| crystal | symmetry | method | result | experiment |
|---|---|---|---|---|
| Ca4GeS5 | I4 | r²SCAN | refractive indices for light polarised (across c) 2.386; refractive indices for light polarised (along c) 2.373 | - |
| Ag2MgSe4Ti | I-4, no. 82 | r²SCAN | refractive indices for light polarised (across c) 2.754; refractive indices for light polarised (along c) 2.664 | - |
| strontium monoaluminate | Ama2, no. 40 | r²SCAN | refractive indices for light polarised (along a) 1.659; refractive indices for light polarised (along b) 1.663; refractive indices for light polarised (along c) 1.656 | SrAl2O4 (P21): refractive index 1.663 (at 589 nm, greatest principal value) |
| BiO9V3 | C2221, no. 20 | r²SCAN | refractive indices for light polarised (along a) 2.141; refractive indices for light polarised (along b) 2.109; refractive indices for light polarised (along c) 2.048 | - |
| AgAlSeTe | Cc, no. 9 | r²SCAN | refractive indices for light polarised (at θ = 20° from z and φ = 180° from x) 2.593; refractive indices for light polarised (along b) 2.647; refractive indices for light polarised (at θ = 70° from z and φ = 0° from x) 2.652 | - |
| SbP3O9 | Cc | r²SCAN | refractive indices for light polarised (along b) 1.619; refractive indices for light polarised (at θ = 1° from z and φ = 0° from x) 1.639; refractive indices for light polarised (along a) 1.681 | - |
| Cd3MgTe4 | I-42m, no. 121 | r2SCAN and r2SCAN+rVV10 | refractive indices for light polarised (across c) 2.584; refractive indices for light polarised (along c) 2.581 | - |
| CdAl4Sb4S | R3m | r2SCAN and r2SCAN+rVV10 | refractive indices for light polarised (across c) 3.034; refractive indices for light polarised (along c) 3.025 | - |
| cadmium(II) selenide | R3m, no. 160 | r2SCAN and r2SCAN+rVV10 | refractive indices for light polarised (across c) 2.529; refractive indices for light polarised (along c) 2.539 | CdSe (P63mc): refractive index 2.55 (at 1000 nm, in the basal plane), refractive index 2.6607 (at 800 nm, along c, 295 K, minimum deviation) |
| WMo3Se8 | P-6m2 | r²SCAN | refractive indices for light polarised (across c) 3.946; refractive indices for light polarised (along c) 2.579 | - |
| silicon(IV) selenide | I-42d, no. 122 | r2SCAN and r2SCAN+rVV10 | refractive indices for light polarised (across c) 2.438; refractive indices for light polarised (along c) 2.459 | - |
| SrMg2BiSb | P3m1 | r²SCAN | refractive indices for light polarised (across c) 3.048; refractive indices for light polarised (along c) 3.047 | - |
| Bi2CaO6Sn | R3, no. 146 | r²SCAN | refractive indices for light polarised (across c) 2.264; refractive indices for light polarised (along c) 2.204 | - |
| Al2Se2S | Imm2 | r2SCAN and r2SCAN+rVV10 | refractive indices for light polarised (along a) 2.279; refractive indices for light polarised (along b) 2.252; refractive indices for light polarised (along c) 2.232 | - |
| PtS2 | P63mc | r2SCAN and r2SCAN+rVV10 | refractive indices for light polarised (across c) 3.865; refractive indices for light polarised (along c) 2.741 | - |
| boron nitride | P-6m2, no. 187 | r2SCAN and r2SCAN+rVV10 | refractive indices for light polarised (across c) 2.122; refractive indices for light polarised (along c) 1.636 | BN (P63/mmc): refractive index 1.5364 (single crystal, at 589 nm, along c, imaging spectroscopic ellipsometry); BN (phase not stated): refractive index 2.16 (in the basal plane, at 540-3540 GHz) |